DFT results

With PBE, we obtain for an Au3La2SrSi3(0001) slab (space group No. 187) a work function φ of 1.71 eV.

With r²SCAN, we obtain for neutral V_Al in AlNaSe2 (space group No. 140) a total magnetic moment difference (cell with one vacancy minus perfect cell) of 1 μ_B.

Calculations on CdBi2S4 (space group No. 12) with r2SCAN+rVV10 yield an E_form of -0.50 eV atom⁻¹.

With r²SCAN, we obtain for double perovskite WMgBa2O6 an incompressibility of 136 GPa. Measurements on it find a bulk modulus of 137 GPa (powder, high-pressure equation of state).

Calculations on KY2AgS4 (space group R3m) (element: Ag, temperature: 600, vacancies: 0) with PET-MAD corrected by r2SCAN, by classical dynamics yield a base-10 logarithm of the tracer self-diffusion coefficient of silver at 600 K with no defects introduced (value or upper bound) of -4.85 log₁₀ of cm²/s and a log10 partial ionic conductivity of silver at 600 K with no defects introduced (DFT-corrected force-field MD, value or upper bound) of -0.36 S/cm.

With r²SCAN, we obtain for the (10-10) surface of Cu2Al3 (space group P-3m1) a work function φ of 4.51 eV.

Calculations on PdLi2Cl6 (space group No. 162) with r2SCAN+rVV10 yield an E_form of -1.20 eV atom⁻¹.

With r²SCAN, we obtain for a neutral Ca vacancy in Ca2Al6O11 (space group P42/mnm) a total magnetic moment difference (cell with one vacancy minus perfect cell) of 0.00 μ_B.